## ordered Cs0.25K0.75Cl (11-20) in R-3m, 6.9 Å thick
DFT (PBE) results
IP: 5.5 eV

## In1 N1
MACE-MPA-0 (machine-learned potential) results
K_0: 113 GPa
experimental value: bulk modulus = 125.5 GPa (powder, x-ray diffraction in a diamond-anvil cell)

## Si3Ge2Sn in P3m1
DFT (PBEsol) results
lattice parameter along the a axis: 4.029 angstrom
lattice parameter c: 19.77 angstrom

## Ge1 Hf1 O8 Ti1 Zr1 in I-4
DFT (PBEsol) results
ε_∞ (isotropic average): 5.432
direction-averaged n(0): 2.331
Δn (n_e − n_o): -0.135

## W5Re2 in C2/m, (110) surface, 12.9 Å film
DFT (PBE) results
workfunction: 4.7 eV

## rock-salt AgCl (001) in Fm-3m, 10.9 Å thick
WC results
CBM depth below vacuum: 4.5 eV
experimental value: AgCl (Fm-3m): electron affinity = 3 eV

## O2 Zr1 in Pca21
r2SCAN+rVV10 results
computed band gap: 4.4 eV
experimental value: O2 Zr1 (phase not stated): band gap = 5.8 eV (indirect)

## SiGe in Cm, neutral H interstitial, 32-atom cell, Ge-rich
MACE-MPA-0 (machine-learned potential) results
E_f: 1.0 eV

## Cd1 Pb1 S1 Te1 (11-20) in R3m, 6.3 Å thick
MACE-MPA-0 (machine-learned potential) results
specific surface energy: 0.2 J/m2

## TiWCr2C2 in P4mm
DFT (PBEsol) results
cell volume per atom: 11 Å³ per atom

## TaSn2S5Te, sheet
DFT (PBE) results
remark: doubtful
workfunction: 5.4 eV

## ordered GaSe0.625S0.375 in Cm, freestanding sheet, 1-layer-thick film
HSE06@PBE results
computed band gap: 3.0 eV

## Ni2 Ti1 W1 (110) in P4/mmm, 3.7 Å thick
DFT (PBE) results
workfunction: 3.5 eV

## ordered MgSe0.75Te0.25 (010) in Cm, 4.3 Å thick
DFT (PBEsol) results
CBM depth below vacuum: 3.3 eV

## Ga1 Mn1, film, in (101) orientation,, roughly 9 Å in thickness, corresponding to a {111} face of the cubic parent
DFT (PBEsol) results
net magnetization: 1.4 μ_B/atom

## Hf1 S1 Se1, neutral hafnium vacancy defect (VHf) (next to 4 S and 2 Se) in a sheet, 36 atoms/cell
DFT (PBE) results
remark: doubtful: the moment doesn't fit the electron count, so bands are partly filled on this k-mesh
total magnetization of the cell: 1.52 μ_B
maximum spin magnetic moment on a single atom: 0.226 μ_B

## ordered W0.6Mo0.4 (010) in Fmmm, 4.4 Å thick
PET-OMAD-S (machine-learned potential) results
specific surface energy: 3.2 J/m2

## Au1 Ge1 Sc1 in P63mc, neutral germanium vacancy defect (VGe), 36 atoms/cell
r2SCAN meta-GGA results
remark: doubtful
electronic DOS in a window of about ±0.4 eV centered on the Fermi energy: 0.292 states/eV per atom

## Ba1 C1 Cd2 Te1 in P3m1
DFT (PBE) results
remark: doubtful
elastic stiffness c44: 26.13 GPa
Poisson's ratio (Voigt–Reuss–Hill average): 0.299
polycrystalline longitudinal sound velocity: 3.351 km s⁻¹
speed of sound (shear waves, polycrystal): 1.796 km s⁻¹
Debye temperature derived from elastic moduli: 200.3 K

## Ca1 O1
MACE-MPA-0+D3(BJ) (machine-learned potential) results
heat of formation: -3.2 eV atom⁻¹
experimental value: formation enthalpy = -151.9 kcal/mol (rock-salt, 298 K)

## Hf2 Si8 Ti3 W3 in Pmm2
PET-MAD-S 1.6 (machine-learned potential) results
remark: doubtful: it relaxed to a cell whose proportions differ from the given one's by over 8%
cell volume per atom: 16 Å³ per atom

## Al2 N5 Sc2 Y1 in R-3m, carbon on the nitrogen site (CN) (next to 3 Al and 3 Sc), 20% C-doped
r2SCAN meta-GGA results
remark: doubtful: the moment doesn't fit the electron count, so bands are partly filled on this k-mesh
computed gap between the highest occupied and lowest unoccupied levels: 0.000 eV

## sphalerite-type CdSe, indium on the cadmium site (InCd), sublattice concentration 1/16
PET-OMat-S (machine-learned potential) results
substitution energy: 0.3 eV

## Ge1 Hf1 O4 in Cmmm
DFT (PBEsol) results
static dielectric constant: 20